DFT results

At the r2SCAN level, tetragonal LiLaBi₂ (P4/nmm) (-0.75% uniaxial strain along [110]) shows a length of lattice vector a of 4.489 angstrom, a c of 11.37 angstrom, a density of 8.175 g/cm^3, an avg. NN distance r_NN of 3.073 angstrom, a smallest first-neighbour distance of lithium of 2.881 angstrom and a longest Li–neighbour distance in the first coordination sphere of 3.714 angstrom.
According to PET-OMat-S (machine-learned potential), tetragonal Sr₂FeVO₆ (P4/mmm) has a second-order elastic constant C44 of 93.98 GPa.
At the PW91 level, trigonal Cs₂SrSiO₄ (P-3m1) shows a formation energy per atom of -1.64 eV per atom.
According to rVV10, PdPt3Ge4 (Pm) has a calculated electronic band gap of 0.00 eV.
According to PBEsol, rhombohedral In₃Al₄P₃As₄ (R3m) (+1.6% uniaxial strain along [0001], other dimensions held) has an avg. NN distance r_NN of 2.472 angstrom, a smallest first-neighbour distance of phosphorus of 2.375 angstrom and a longest P–neighbour distance in the first coordination sphere of 2.577 angstrom.
At the PBE level, LiMn2S4 (Fd-3m) (-2.25% uniaxial strain along [110]) shows a density of 3.434 g/cm^3, an avg. NN distance r_NN of 2.335 angstrom, a smallest first-neighbour distance of sulfur of 2.331 angstrom, a longest S–neighbour distance in the first coordination sphere of 2.351 angstrom and a mean lateral strain ε_lat of 0.688 %.
At the PBEsol level, trigonal CaCuAlSb₂ (P3m1) (+1.5% biaxial strain in the (0001) plane, other dimensions held) shows a density of states within about 0.2 eV of the Fermi energy of 0.101 states/eV per atom, a strain energy of 4.793 meV per atom and an average in-plane stress (tensile positive) of 2.162 GPa.
At the PBEsol level, Pb2HfTiO6 (I4mm) (+2% biaxial strain in the (100) plane, other dimensions held) (remark: doubtful) shows a CBM effective mass of 0.55 m0.
According to WC, orthorhombic ordered PtGe₀.₅Si₀.₅ (Pmc2₁) (+1.6% uniaxial strain along [100], other dimensions held) has a density of states within about 0.2 eV of the Fermi energy of 0.239 states/eV per atom.
According to PBEsol, hexagonal La₂Ni₂I (P-6m2) (-1.5% biaxial strain in the (11-20) plane) has a lattice strain perpendicular to the (11-20) planes of 1.899 %.
According to PBE, monoclinic MgAg₂ (C2/c) has a minimum Ag–neighbor distance d_min of 2.866 angstrom.
According to PBE+D3(BJ), trigonal ordered SnS₁.₅Se₀.₅ (P3m1) has a formation energy per atom of -0.48 eV per atom.
According to PET-OMat-S (machine-learned potential), wurtzite InSb (P6₃mc) (+0.8% uniaxial strain along [1-100]) (remark: without LO-TO splitting) has a highest-frequency Γ mode without LO–TO splitting of 162 cm⁻¹. When unstrained InSb (F-43m) is measured, the highest zone-centre phonon is 184.8 cm⁻¹.
At the revPBE level, a two-dimensional (2D) nanosheet of CuPbO₂ shows a density of states within about 0.2 eV of the Fermi energy of 0.243 states/eV per atom.
At the r2SCAN level, SnSi2CGe2 (P3m1) (+1% biaxial strain in the (0001) plane) shows a strain energy of 2.709 meV per atom and an average in-plane stress (tensile positive) of 2.186 GPa.
At the LDA level, orthorhombic ordered NiGe₀.₅Si₀.₅ (Pmc2₁) shows a density of states within about 0.2 eV of the Fermi energy of 0.283 states/eV per atom.
According to PBEsol, tetragonal CuMnSb (I-4m2) has a volume per atom of 17.8 Å³ per atom.
According to PBEsol, a sheet of PbSe has an electron affinity of 3.27 eV.
According to PET-MAD-S 1.6 (machine-learned potential), Suzuki phase Na₆CdCl₈ has a formation energy per atom of -1.97 eV per atom.
At the MACE-MPA-0 (machine-learned potential) level, orthorhombic TiMoSi₄ (F222) (-1% uniaxial strain along [100]) shows a volume per atom of 13.7 Å³ per atom.
At the rSCAN level, orthorhombic MoSnO₄ (Pmn2₁) shows a density of states within about 0.4 eV of the Fermi energy of 0.122 states/eV per atom, a spin polarization near the Fermi level of 98.19 % and a largest atomic spin magnetic moment of 1.804 μB.
According to r2SCAN, monoclinic ordered Mg₀.₅Zn₀.₅O (Cm) (+1.5% uniaxial strain along [001]) has a calculated electronic band gap of 2.34 eV. As measured, Mg0.5Zn0.5O (alloy) has a band gap of 4.5 eV (film).
At the r2SCAN level, monoclinic AuAgIn₃ (C2) shows a density of states within about 0.2 eV of the Fermi energy of 0.377 states/eV per atom.
At the PET-OMat-S+D3(BJ) (machine-learned potential) level, SrPbZrTiO6 (F-43m) (+2.4% biaxial strain in the (001) plane) shows a strain energy of 15.36 meV per atom and an average in-plane stress (tensile positive) of 7.391 GPa.